Simulation summary

| formula | symmetry | case | method | remark | result | lab value |
|---|---|---|---|---|---|---|
| monoclinic TiVSn2S8 (titanium vanadium tin sulfide) | No. 10 | - | DFT-LDA | doubtful: it includes the strain energy of another functional's geometry | heat of formation -0.86 eV atom⁻¹ | - |
| Cr2Te2ClI | Pmm2 | - | optB88-vdW | - | theoretical electronic band gap 0.00 eV | - |
| monoclinic MgVF6 (magnesium vanadium fluoride) | No. 12 | biaxial ε∥ = -2%, (100) plane | HISS | - | magnetic moment per atom 0.12 μ_B/atom | - |
| Mg4In3Ga | P4/mmm | - | DFT (PBEsol) | - | DOS within ~0.2 eV of EF 0.357 states/eV per atom | - |
| monoclinic C2H6Se6 | No. 14 | ε_[010] = -1%, uniaxial | rVV10 | - | hole conductivity effective mass (directional harmonic mean) 1.701 m_0; elastic strain energy 0.069 meV atom⁻¹; σ (uniaxial, tension positive) -0.113 GPa | - |
| SnZnS2 | P-3m1 | - | DFT (PBEsol) | - | D_calc 5.221 g cm⁻³; average distance from each atom to its closest neighbor 2.632 Å; unit-cell parameter a 3.730 Å; lattice constant c 6.553 Å; Zn-site bond length averaged over the 12 nearest neighbours 3.064 Å | - |
| monoclinic AgHgInTe3 (silver mercury indium telluride) | No. 8 | - | mBJ | doubtful | hole conductivity effective mass (directional harmonic mean) 0.164 m_0 | - |
| Rb5AuO2Se | P4/mmm | - | r2SCAN meta-GGA | - | heat of formation -1.19 eV atom⁻¹ | - |
| hexagonal RbBaAs (rubidium barium arsenide) | No. 189 | - | DFT (PBEsol) | - | elastic stiffness c33 45.43 GPa; elastic stiffness c44 9.59 GPa; Poisson's ratio νH in the Hill approximation 0.358; polycrystalline longitudinal sound velocity 2.780 km s⁻¹; transverse wave speed cT in a polycrystalline solid 1.308 km s⁻¹; Debye temperature from elastic constants 132.6 K | - |
| cubic Zr2MnS4 (zirconium manganese sulfide) | No. 227 | magnetic ordering: ferromagnetic | HSE06 hybrid DFT | - | DOS within ~0.4 eV of EF 0.372 states/eV per atom; near-EF spin polarization -7.68 %; largest local spin magnetic moment μ_spin 4.277 μ_B | - |
| monoclinic As2GaIn5Sb4 | No. 8 | - | PET-OMat-S (machine-learned potential) | - | mean atomic volume 33.0 Å³ per atom | - |
| tetragonal ordered RhIn0.2Al0.8 | No. 123 | - | PET-OMAD-S (machine-learned potential) | - | lowest Γ-point phonon frequency excluding acoustic modes (imaginary reported as negative) 65.07 cm-1 | - |
| cubic Ti-Ga compound TiGa7 | No. 225 | - | SevenNet-l3i5 (machine-learned potential) | - | heat of formation -0.13 eV atom⁻¹ | - |
| double perovskite AgAsCl6Cs2 | - | - | evGW0@r²SCAN | - | theoretical electronic band gap 2.42 eV | - |
| rhombohedral Ni-Cu-Al compound NiCu4Al2 | No. 166 | uniaxial ε_[11-20] = +2.4%, ε⊥ = 0 | PBEsol+DMFT | - | largest lasting magnetic moment of any d shell in the paramagnetic regime 0.046 μ_B; largest unscreened (instantaneous) d-shell local moment 0.948 μ_B; mass enhancement factor 1.071 | - |
| orthorhombic ordered In0.5Al0.5As0.75Sb0.25 | No. 42 | constrained to the In2Ga2As3Sb lattice | HSE06 hybrid DFT | - | theoretical minimum vertical band gap 1.160 eV | - |
| tetragonal CdK2SiTe4 | No. 121 | biaxial ε∥ = +3%, (110) plane | DFT (PBEsol) | - | mean atomic volume 33.2 Å³ per atom | - |
| BaZnO2 | P3121 | - | MACE-MPA-0 (machine-learned potential) | - | mean atomic volume 17.6 Å³ per atom | volume = 17.00 Å³/atom (diffraction) |
| tetragonal In2NOSc6 | No. 123 | - | HSE06 hybrid DFT | - | theoretical electronic band gap 0.00 eV | - |
| trigonal ordered Mg0.5Zn0.5O | No. 156 | uniaxial ε_[11-20] = +3%, ε⊥ = 0 | rigid-ion Morse (force field) | - | elastic strain energy 6.115 meV atom⁻¹; σ (uniaxial, tension positive) 5.396 GPa | - |
| trigonal Ba2O9SrTiZr2 | No. 164 | - | HSE06 hybrid DFT | - | theoretical minimum vertical band gap 4.377 eV; hole conductivity effective mass (directional harmonic mean) 1.183 m_0 | - |
| monoclinic BF2 | No. 14 | - | RPA@r²SCAN | - | heat of formation -2.47 eV atom⁻¹ | - |
| orthorhombic ordered Cs0.25Rb0.25Li0.5Br | No. 44 | shear strain of +1.2% between the [100] and [010] directions | HSE06+BSE | - | binding energy of the first direct exciton 0.664 eV; lowest dipole-allowed exciton energy 4.654 eV; n(589 nm) with excitonic effects 1.835 | - |
| Pt | R-3m | - | EAM (force field) | - | Debye temperature from elastic constants 169.4 K | Pt (Fm-3m): Debye temperature = 226 K (from elastic constants, derived from measured sound speeds) |
| rhombohedral ordered Cd0.4Zn0.6S0.4Te0.6 | No. 160 | biaxial ε∥ = +1%, (0001) plane | PET-OMat-S+D3(BJ) (machine-learned potential) | - | mean atomic volume 27.3 Å³ per atom | - |
| rhombohedral ordered In0.75Al0.25Sb0.375As0.625 | No. 160 | - | r2SCAN meta-GGA | - | heat of formation -0.33 eV atom⁻¹ | - |
| tetragonal Mn-Co-Ni compound MnCo2Ni9 | No. 139 | I4/mmm ordered phase, 67% dissimilar pairs | DFT (PBEsol) | - | incompressibility 224 GPa | - |
| rhombohedral AgCNO | No. 160 | constrained to the NaNCO lattice | HSE06 hybrid DFT | - | theoretical electronic band gap 3.17 eV | - |
| Ga2Se2Te | I41md | +1.5% biaxial strain in the (001) plane | r2SCAN meta-GGA | doubtful | hole conductivity effective mass (directional harmonic mean) 0.522 m_0 | - |
| C6H4ClNO2 | P1 | at 2 GPa | r²SCAN+D3(BJ) | - | unit-cell parameter a 3.464 Å; b-axis length 6.656 Å; lattice constant c 6.780 Å; D_calc 1.915 g cm⁻³; average distance from each atom to its closest neighbor 1.205 Å | C6H4ClNO2 (P1): a = 3.678, b = 6.937, c = 7.037 Å (single crystal, 90 K, single-crystal X-ray diffraction, on the paper's own axes) |
| tetragonal Cr-Pt compound CrPt5 | No. 123 | - | PBEsol+SOC | - | DOS within ~0.2 eV of EF 1.140 states/eV per atom; largest local spin magnetic moment μ_spin 0.413 μ_B; magnitude of the largest atomic orbital magnetic moment 0.011 μ_B | - |
| BaSbO3 | C2/m | - | DFT-LDA | - | mean atomic volume 15.0 Å³ per atom | - |